First-principles data

When CdSnP2 chalcopyrite is calculated with BLYP, the energy of formation is -0.14 eV per atom. Experimentally, it has a formation enthalpy of -89.8 kJ/mol, or -0.233 eV/atom.
We ran HSEsol on Ca2Fe2O5 (space group #62) and found that its isotropic shear modulus is 64.1 GPa, its isotropic Young's modulus is 168 GPa, its isotropic Poisson's ratio is 0.309, its elastic constant C11 is 224 GPa, its elastic constant C12 is 99.5 GPa and its elastic constant C13 is 102 GPa.
We ran r²SCAN+D4 on Ti3AlC2 (space group #194) and found that its longitudinal speed of sound is 9.15 km/s, its transverse speed of sound is 5.73 km/s and its Debye temperature is 808 K. In the lab, it shows a longitudinal speed of sound of 8880 m/s, or 8.88 km/s (312 MAX phase), a transverse speed of sound of 5.44 km/s (polycrystal, ultrasonic pulse-echo) and a Debye temperature of 758 K (312 MAX phase, from elastic constants).
When C15 NbCo2 (space group Fd-3m) is calculated with HSEsol, the energy of formation is 0.03 eV per atom. When it is measured, the formation enthalpy is -13.7 kcal/mol (298 K).
We ran rev-vdW-DF2 on reedmergnerite (NaSi3BO8) and found that its lattice constant a is 6.852 Å, its lattice constant b is 7.215 Å, its lattice constant c is 7.475 Å, its cell angle α is 115.58 degrees, its cell angle β is 100.70 degrees and its cell angle γ is 106.83 degrees. As measured, it has a = 7.839, b = 12.373, c = 6.807 Å (triclinic feldspar, B ordered in T1o, single crystal, 300 K, C-1 setting, single-crystal X-ray diffraction, on the paper's own axes).
When Ni2Si (space group #62) is calculated with MACE-MPA-0 (a learned potential that was trained on PBE), at its own relaxed structure and not DFT's, the volume is 10.9 Å³ per atom. Measurements on it find a volume of 10.92 Å³/atom (diffraction).
We ran HSE06+D3 on B2 ScRh and found that its volume is 15.7 Å³ per atom. In the lab, ScRh (Pm-3m) shows a volume of 16.45 Å³/atom (diffraction).
We ran vdW-DF-cx on K2SiO3 (space group #14) and found that its energy of formation is -2.42 eV per atom. As measured, K2SiO3 (phase not stated) has a formation enthalpy of -365.9 kcal/mol (298 K).
When ScAu (space group #221) is calculated with r²SCAN+D4, the lattice constant a is 3.372 Å. Experiment gives it a = 3.369 Å (experimental lattice constant quoted from earlier work).
We ran HSE06+D3 on calcite (CaCO3) and found that its electronic permittivity is 2.55. Experimentally, it has an electronic permittivity of 2.17 (along c, infrared reflectance).
We ran vdW-DF3-opt2 on Re2C (space group #194) and found that its elastic constant C33 is 960 GPa, its elastic constant C44 is 259 GPa and its elastic constant C66 is 254 GPa.
We ran PBE0 on Mn4Nb2O9 (space group P-3c1) and found that its volume is 11.6 Å³ per atom. In experiments on Mn4Nb2O9 (P-3c1), the volume is 11.77 Å³/atom (diffraction).
We ran LAK on B2 ScAg (space group Pm-3m) and found that its lattice constant a is 3.482 Å. As measured, ScAg (Pm-3m) has a = 3.412 Å (CsCl type, 298 K).
We ran vdW-DF2 on 2H-WSe2 (space group P63/mmc) and found that its energy of formation is -0.42 eV per atom. In the lab, WSe2 (P63/mmc) shows a formation enthalpy of -185.3 kJ/mol (298 K).
When hexagonal Pr2O3 is calculated with PBE, the lattice constant a is 3.897 Å and the lattice constant c is 6.134 Å. In experiments on it, a = 3.86, c = 6.01 Å (D5_2 type).
When 1T-TiSe2 is calculated with PBE, the isotropic shear modulus is 11.5 GPa, the isotropic Young's modulus is 27.4 GPa, the isotropic Poisson's ratio is 0.197, the elastic constant C11 is 91.7 GPa, the elastic constant C12 is 19.3 GPa and the elastic constant C13 is 1.5 GPa. Measurements on TiSe2 (P-3m1) find a C11 of 120 GPa (trigonal, single crystal, inelastic neutron scattering) and a C12 of 42 GPa.
We ran r²SCAN on Ba2YCu4O8 (space group Cmmm) and found that its energy of formation is -1.90 eV per atom.
When K3SmGa3B12S12I (space group #182) is calculated with HSE06 (remark: 4f levels left out), the calculated least direct gap is 3.42 eV. As measured, K3SmGa3B12S12I (P6322) has an optical gap of 2.35 eV (diffuse reflectance).
We ran PBE0 on chalcopyrite MnGeAs2 (structure from r2SCAN relaxation) and found that its calculated least direct gap is 2.55 eV.
When C15 ZrCo2 (space group Fd-3m) is calculated with PBE, the lattice constant a is 6.894 Å. Experimentally, it has a = 6.933 Å (diffraction).
When CuH (space group P63mc) is calculated with optB88-vdW, the bulk modulus is 106 GPa. Experimentally, CuH (P63mc) has a bulk modulus of 72 GPa (wurtzite, powder, equation of state from earlier experiment).
We ran RPBE on PtSe2 (space group #164) (remark: it relaxed far from the starting structure) and found that its calculated least direct gap is 1.39 eV.
We ran PBEsol on Na3Sn2ClF6 (space group #167) and found that its volume is 16.9 Å³ per atom.
When CaTiSiO5 (space group #15) is calculated with LDA, the isotropic shear modulus is 69.8 GPa, the isotropic Young's modulus is 179 GPa, the isotropic Poisson's ratio is 0.284, the elastic constant C11 is 214 GPa, the elastic constant C12 is 83.9 GPa and the elastic constant C13 is 66.0 GPa.
When delafossite CuFeO2 is calculated with revPBE (remark: the highest polar mode's), the TO phonon at Γ is 559 cm⁻¹.
We ran r²SCAN+D4 on lorándite TlAsS2 and found that its lattice constant a is 6.185 Å, its lattice constant b is 11.417 Å, its lattice constant c is 12.409 Å and its cell angle β is 104.12 degrees.
We ran vdW-DF3-opt2 on marcasite-type FeSe2 (space group #58) and found that its isotropic shear modulus is 96.3 GPa, its isotropic Young's modulus is 231 GPa, its isotropic Poisson's ratio is 0.199, its elastic constant C11 is 228 GPa, its elastic constant C12 is 49.4 GPa and its elastic constant C13 is 91.8 GPa.
When HgCl (space group I4/mmm) is calculated with HSE06, corrected for spin-orbit coupling, the calculated band gap is 4.06 eV. Measurements on HgCl (I4/mmm) find a band gap of 3.5 eV.
We ran r²SCANh on Nb4AlC3 (space group P63/mmc) and found that its elastic constant C33 is 366 GPa, its elastic constant C44 is 175 GPa and its elastic constant C66 is 162 GPa.
We ran r²SCAN-L on Ni3B (space group #62) and found that its energy of formation is -0.22 eV per atom. As measured, it has a formation enthalpy of -88.9 kJ/mol (orthorhombic, 298 K).
We ran MS2 on Co3Sn2S2 (space group R-3m) and found that its net moment is 0.14 μB per atom. In the lab, it shows a saturation moment per atom of 0.1243 μB (powder, magnetisation).
We ran r²SCAN on RbSc(SeO3)2 (space group #186) and found that its calculated band gap is 4.72 eV. In the lab, it shows an optical gap of 4.9 eV (298 K, UV-vis diffuse reflectance).